Co17Ni12 in I-43m by DFT (r2SCAN) → Ni magnetic moment 0.78 μ_B
Bi2SbY4 in I-42d by r2SCAN+rVV10 → Y magnetic moment 0.34 μ_B, Bi magnetic moment -0.04 μ_B, Sb magnetic moment -0.04 μ_B
HfPd2Ti2 in I4/mmm by DFT (r2SCAN) → Hf magnetic moment 0.19 μ_B
Sc3Co7Ni2 in R-3m by DFT (r2SCAN) → Ni magnetic moment 0.46 μ_B
EuKS4Si in P2_1 by DFT (r2SCAN) → Eu magnetic moment 6.35 μ_B
Br6InPbPu in P-31c by r2SCAN+U → Pu magnetic moment 4.82 μ_B
Ba2GdO6Pa in Fm-3m by DFT (r2SCAN) → Gd magnetic moment 6.83 μ_B
AlInO6Ru in P-31c by DFT (r2SCAN) → Ru magnetic moment 1.15 μ_B, O magnetic moment 0.06 μ_B
MoNaO8PuS in I-4 by DFT (r2SCAN) → Pu magnetic moment 4.44 μ_B
MgO7P2V in P-1 by r2SCAN+U → V magnetic moment 2.22 μ_B
MnZn15 in P-6m2 by DFT (r2SCAN) → Mn magnetic moment 3.57 μ_B
AsCCr3 in Cmcm by DFT (r2SCAN) → C magnetic moment -0.14 μ_B, As magnetic moment -0.05 μ_B
La2Mg5Y in I4/mmm by DFT (r2SCAN) → La magnetic moment 0.10 μ_B
Cs2CuF12Fe3 in P-1 by r2SCAN+U → Cu magnetic moment -0.77 μ_B
MnCoNi2 in P4/mmm by DFT (r2SCAN) → Mn magnetic moment 3.54 μ_B, Co magnetic moment 2.02 μ_B, Ni magnetic moment 0.77 μ_B
Bi3Y4 in I-43d by r2SCAN+rVV10 → Y magnetic moment 0.37 μ_B, Bi magnetic moment -0.05 μ_B
Cl7Cs3Mn in P4/mbm by r2SCAN+U+rVV10 → Mn magnetic moment 3.15 μ_B
MnO12P4 in P2_1/c by r2SCAN+U → Mn magnetic moment 2.54 μ_B
O8P2YbZn2 in P-1 by DFT (r2SCAN) → Yb magnetic moment 0.16 μ_B
GeNSr3 in Pm-3m by r2SCAN+rVV10 → Ge magnetic moment 0.34 μ_B
Fe4Ir7Ni in P-3m1 by DFT (r2SCAN) → Ni magnetic moment 0.87 μ_B
Pb2EuAl3O8 in Pn-3m by DFT (r2SCAN) → Eu magnetic moment 5.99 μ_B
InCr(BF4)F2 in P1 by r2SCAN+U → Cr magnetic moment 3.00 μ_B
Rb4Y3NpS8 in R-3m by r2SCAN+rVV10 → Np magnetic moment 3.62 μ_B
F12OsTl6 in P-1 by DFT (r2SCAN) → Os magnetic moment 0.99 μ_B
Al2Co2FeIr2Ti in P-4m2 by DFT (r2SCAN) → Ti magnetic moment -0.18 μ_B, Fe magnetic moment 3.21 μ_B, Co magnetic moment 1.52 μ_B, Ir magnetic moment 0.24 μ_B
Mo3N4Ti in Pm-3m by DFT (r2SCAN) → Ti magnetic moment -0.04 μ_B
CeNi in Cmcm by DFT (r2SCAN) → Ce magnetic moment 0.73 μ_B, Ni magnetic moment -0.06 μ_B
chromium(III) selenide in R-3m by r2SCAN+rVV10 → Cr magnetic moment 2.93 μ_B; vs lab value: Cr2Se3 (R-3): ordered moment 2.6 μB (for Cr, 6.5 K, quoted from the magnetic structure study of Adachi et al.)
LiCoP3O9 in P212121 by r2SCAN+U → Co magnetic moment 2.65 μ_B
Ce4CIBr4 in C2/m by r2SCAN+U → C magnetic moment -0.05 μ_B
Cs2AmCl4 in I4/mmm by r2SCAN+rVV10 → Am magnetic moment 6.46 μ_B